| Formula | Space group | Case | experimental value | Functional | Remark | Result |
|---|---|---|---|---|---|---|
| chalcopyrite ZnGeP<sub>2</sub> | I-42d, No. 122 | - | - | the RPA on a second structure type (on r2SCAN's orbitals) | - | RPA total energy of the α-NaFeO<sub>2</sub>-type polymorph relative to this structure 414 meV atom⁻¹; unsigned energy difference vs. the polymorph isostructural with α-NaFeO<sub>2</sub> (RPA) 414 meV atom⁻¹ |
| hexagonal NbMn<sub>2</sub>GaC<sub>2</sub> (niobium manganese gallium carbide) | P6<sub>3</sub>/mmc, No. 194 | - | - | DFT (r2SCAN) | - | E<sub>form</sub> -0.27 eV/atom |
| triclinic SrFe<sub>2</sub>SiO<sub>5</sub> | P-1, No. 2 | - | - | r2SCAN+U | - | E<sub>form</sub> -2.44 eV/atom |
| Cu2Ni2O5 | C2/m | - | - | r2SCAN+U | - | net magnetic moment μ 0.22 Bohr magnetons per atom |
| monoclinic Ni<sub>2</sub>ZrO<sub>4</sub> (nickel zirconium oxide) | P2/c, No. 13 | - | - | r2SCAN+U | - | cell volume per atom 10.7 A^3/atom |
| cubic UOs<sub>3</sub>B (uranium osmium boride) | Pm-3m, No. 221 | - | - | DFT (PBEsol) | - | net magnetic moment μ 0.13 Bohr magnetons per atom |
| V3W5Cu2 | P-3 | - | - | DFT (r2SCAN) | the magnetic order is undecided | largest local moment 1.88 μB; volume magnetization μ<sub>0M</sub> 0.04 T; magnitude of the spin polarization at the Fermi level 1 % |
| rhombohedral GaF<sub>3</sub> | - | - | density = 4.47 g/cm³ (rhombohedral), cohesive energy = 4.35 eV per atom (heats of formation) | DFT (r2SCAN) | - | density 4.57 g/cc; energy relative to competing phases -1028 meV atom⁻¹; cohesive energy (E<sub>coh</sub>) 4.27 eV/atom |
| monoclinic La<sub>2</sub>Zn<sub>3</sub>P<sub>4</sub> (lanthanum zinc phosphide) | P2<sub>1</sub>/m, No. 11 | - | - | r2SCAN+rVV10 | - | cell volume per atom 21.3 A^3/atom |
| MnScN2 | P3m1 | - | - | DFT (r2SCAN) | - | cell volume per atom 11.6 A^3/atom |
| MgTi2O4 | I41/a | - | - | r2SCAN+U | - | net magnetic moment μ 0.00 Bohr magnetons per atom |
| quartz-type AlAsO<sub>4</sub> | - | (01-12) surface plane | - | DFT (r2SCAN) | - | valence band maximum below the vacuum level 8.16 eV |
| cubic ZrTa<sub>3</sub>Mn<sub>4</sub> intermetallic | Im-3m, No. 229 | - | - | DFT (r2SCAN) | - | net magnetic moment μ 0.00 Bohr magnetons per atom |
| trigonal MgMoF<sub>8</sub> (magnesium molybdenum fluoride) | P-3, No. 147 | - | - | HSE06+D3 | - | calculated smallest valence-to-conduction band separation at the same k-point 5.56 eV; density 3.39 g/cc |
| hexagonal Pd<sub>3</sub>Tl intermetallic | P6<sub>3</sub>/mmc, No. 194 | - | - | DFT (LDA) | - | excess of occupied over unoccupied states in the immediate vicinity of E<sub>F</sub> 60 %; min(DOS just below E<sub>F</sub>, DOS just above E<sub>F</sub>) 0.36 per eV per atom |
| orthorhombic Be<sub>2</sub>CON<sub>2</sub> | Pmn2<sub>1</sub>, No. 31 | - | - | r2SCAN+rVV10 | - | density 2.85 g/cc; energy relative to competing phases 21 meV atom⁻¹; cohesive energy (E<sub>coh</sub>) 6.07 eV/atom |
| arsenolite (As<sub>4</sub>O<sub>6</sub>) | - | - | band gap = 4.0 eV (senarmontite type) | hybrid DFT (HSE06) | - | calculated smallest valence-to-conduction band separation at the same k-point 5.46 eV |
| orthorhombic LaThCo<sub>4</sub>B<sub>4</sub> (lanthanum thorium cobalt boride) | F222, No. 22 | (110) surface plane, no spin | - | DFT (r2SCAN) | - | surface energy 1.71 J/m² |
| CuFeRh2O5 | P-6m2 | - | - | r2SCAN+U+rVV10 | - | E<sub>form</sub> -1.09 eV/atom |
| tetragonal Ni<sub>2</sub>MnGa intermetallic | I4/mmm, No. 139 | - | Ni2MnGa (Fm-3m): formation enthalpy = -119.2 kJ/mol, or -0.3089 eV/atom (298 K, direct reaction calorimetry) | DFT (PBEsol) | - | E<sub>form</sub> -0.27 eV/atom |
| rhombohedral SrSnN<sub>2</sub> (strontium tin nitride) | R-3m, No. 166 | - | - | the relaxation of a second structure type (r2SCAN) | - | DFT band gap change on transformation to the chalcopyrite structure 0.07 eV; volume change on transformation to the chalcopyrite structure 17.7 % |
| tetragonal Zn<sub>2</sub>Os<sub>2</sub>O<sub>7</sub> (zinc osmium oxide) | I4<sub>1</sub>22, No. 98 | - | - | DFT (r2SCAN) | - | density 8.31 g/cc; energy relative to competing phases 116 meV atom⁻¹; cohesive energy (E<sub>coh</sub>) 4.74 eV/atom |
| tetragonal LaCo<sub>2</sub> intermetallic | I4<sub>1</sub>/amd, No. 141 | (101) surface plane | - | DFT (r2SCAN) | - | surface energy 1.32 J/m² |
| MnCoB | Pmma | (100) surface | - | DFT (r2SCAN) | - | surface energy 2.88 J/m² |
| cubic Fe<sub>7</sub>Ge (iron germanide) | Fm-3m, No. 225 | (331) surface plane | - | r2SCAN+rVV10 | - | surface energy 2.50 J/m² |
| cubic Na<sub>8</sub>LiV<sub>4</sub>Mn<sub>3</sub>H<sub>24</sub> | Pm-3m, No. 221 | - | - | r2SCAN+rVV10 | - | E<sub>form</sub> -0.23 eV/atom |
| AgZrO3 | Pc | - | - | DFT (r2SCAN) | - | net magnetic moment μ 0.00 Bohr magnetons per atom |
| monoclinic Mo<sub>8</sub>O<sub>21</sub> (molybdenum oxide) | Pc, No. 7 | - | - | r2SCAN+U | - | E<sub>form</sub> -1.87 eV/atom |
| tetragonal NaLiMn<sub>2</sub>As<sub>2</sub> (sodium lithium manganese arsenide) | P4/nmm, No. 129 | (001) surface plane | - | DFT (r2SCAN) | - | surface energy 0.28 J/m² |
| orthorhombic NbMnB<sub>2</sub> (niobium manganese boride) | Pnma, No. 62 | - | - | DFT (r2SCAN) | - | cell volume per atom 9.9 A^3/atom |
| tetragonal CoZnPF | I4/mmm, No. 139 | - | - | r2SCAN+rVV10 | the magnetic order is undecided | largest local moment 0.06 μB; volume magnetization μ<sub>0M</sub> 0.01 T; magnitude of the spin polarization at the Fermi level 8 %; E(lowest non-FM order) − E(FM) 0.0 meV per magnetic atom |
| orthorhombic Ca<sub>2</sub>Fe<sub>4</sub>Si<sub>3</sub>As | Amm2, No. 38 | - | - | DFT (r2SCAN) | - | net magnetic moment μ 0.00 Bohr magnetons per atom |